DFT results

crystal & space group & system & lab value & theory & remark & result \\
\hline
CsI & Fm-3m & - & CsI (Pm-3m): band gap 6.0 eV & DFT-r2SCAN & - & calculated energy gap 4.5 eV \\
CaZnO2 & P-4m2 & -1.5% biaxial strain in the (001) plane & - & PBE0@PBE & - & calculated energy gap 3.9 eV \\
C$_{2}$Hf$_{4}$N$_{3}$Ta & R$\bar{3}$m & +1.6% biaxial strain in the (0001) plane & - & DFT (LDA) & - & N(E) within ~0.2 eV of E$_{F}$ 0.280 states/eV per atom; strain-induced change in total energy 9.464 meV per atom; half-trace of the in-plane stress tensor (compression negative) 8.430 GPa \\
Si$_{8}$TaW$_{2}$Zr & C222 & - & - & DFT-PBEsol & - & unit cell dimension a 8.410 Å; b-axis lattice constant 8.613 Å; unit-cell edge length c 4.737 Å; ρ 8.368 g/cm³; average nearest-neighbour interatomic distance 2.527 Å; smallest first-neighbour distance of tantalum 2.565 Å \\
C$_{7}$Nb$_{5}$Ta$_{2}$ & C2/m & C2/m order with 38% unlike pairs & - & DFT-PBEsol & - & calculated energy gap 0.0 eV \\
MgZn3S4 & Pm-3m & at 10 GPa & - & DFT (LDA) & - & volume 15 Å³ per atom \\
Fe (elemental iron) & Fm$\bar{3}$m & - & Fe (Im-3m): Young's modulus 197 GPa (refined iron), Poisson's ratio 0.286 (300 K); Fe (α, Im-3m): shear modulus 82 GPa (293 K) & PET-OMat-S (machine-learned potential) & - & G$_{H}$ 99.55 GPa; E$_{Hill}$ 227.8 GPa; c$_{11}$ 166.4 GPa; c$_{12}$ 76.92 GPa; c$_{44}$ 168.6 GPa; Voigt-Reuss-Hill Poisson ratio ν$_{VRH}$ 0.144 \\
YLuO3 & P3m1 & - & - & SevenNet-l3i5 (machine-learned potential) & without LO-TO splitting & ω$_{max}$(Γ) 502 cm⁻¹ \\
CdTe (cadmium(II) telluride) & P6$_{3}$/mmc & - & CdTe (F-43m): volume 34.01 Å³/atom (diffraction) & PBE+D3(BJ) & - & volume 27 Å³ per atom \\
In2GaP3 & I-4m2 & on the lattice of In2GaAs3 & - & PET-OMat-S+D3(BJ) (machine-learned potential) & - & Voigt-Reuss-Hill Poisson ratio ν$_{VRH}$ 0.153; polycrystalline longitudinal sound velocity 4.452 km s⁻¹; transverse wave speed c$_{T}$ in a polycrystalline solid 2.850 km s⁻¹; elastic-constant Debye temperature T$_{D}$ 312.1 K \\
Hf3ZrN4 & R-3m & - & - & rSCAN & - & N(E) within ~0.2 eV of E$_{F}$ 0.286 states/eV per atom \\
AgCl$_{2}$Cu & R3m & - & - & AM05 & without LO-TO splitting & ω$_{max}$(Γ) 254 cm⁻¹ \\
AgAuBi$_{2}$Sn$_{6}$ & C2 & - & - & DFT-PBEsol & - & N(E) within ~0.2 eV of E$_{F}$ 0.469 states/eV per atom \\
KAsO$_{2}$ (potassium metaarsenite) & R$\bar{3}$m & - & KAsO2 (Pbcm): volume 18.03 Å³/atom (diffraction) & DFT-PBEsol & - & volume 14 Å³ per atom \\
GeN$_{8}$Si$_{2}$Sn$_{3}$ & Pm & -0.8% biaxial strain in the (010) plane & - & PBE+D3(BJ) & - & volume 14 Å³ per atom \\
berlinite (aluminium orthophosphate) & - & +1.6% biaxial strain in the (0001) plane & - & DFT-PBEsol & - & strain-induced change in total energy 0.742 meV per atom; half-trace of the in-plane stress tensor (compression negative) 0.941 GPa \\
LiNa$_{5}$S$_{6}$ & Amm2 & +2.4% biaxial strain in the (010) plane & - & DFT-PBEsol & - & hole effective mass (harmonic mean over directions) 0.950 mₑ; strain-induced change in total energy 4.111 meV per atom; half-trace of the in-plane stress tensor (compression negative) 1.410 GPa \\
Al$_{2}$NP & P$\bar{4}$m2 & on the lattice of Ga2NP & - & PET-MAD-S 1.6 (machine-learned potential) & - & c$_{44}$ 90.14 GPa; Voigt-Reuss-Hill Poisson ratio ν$_{VRH}$ 0.246; polycrystalline longitudinal sound velocity 8.764 km s⁻¹; transverse wave speed c$_{T}$ in a polycrystalline solid 5.088 km s⁻¹; elastic-constant Debye temperature T$_{D}$ 676.5 K \\
GaAlP2 & P-4m2 & -2.4% biaxial strain in the (100) plane & - & DFT-PBEsol & without LO-TO splitting & ω$_{max}$(Γ) 458 cm⁻¹ \\
ScIn2GaN4 & Cm & at 5 GPa & - & revTPSS & doubtful & hole effective mass (harmonic mean over directions) 1.221 mₑ \\
zinc-blende indium monoantimonide & F$\bar{4}$3m & - & volume 33.85 Å³/atom (diffraction) & DFT-r2SCAN & - & volume 35 Å³ per atom \\
Ge2Si & P3m1 & - & - & GW (G₀W₀@PBE) & - & calculated energy gap 0.9 eV \\
MgS$_{8}$Y$_{4}$Zn & F$\bar{4}$3m & +1.5% uniaxial strain along [111], other dimensions held & - & DFT-r2SCAN & - & strain-induced change in total energy 1.824 meV per atom; uniaxial stress (tension positive) 1.684 GPa \\
pyrite-type iridium(IV) oxide & - & - & - & SevenNet-l3i5 (machine-learned potential) & - & polycrystalline longitudinal sound velocity 5.902 km s⁻¹; transverse wave speed c$_{T}$ in a polycrystalline solid 2.912 km s⁻¹; elastic-constant Debye temperature T$_{D}$ 451.5 K \\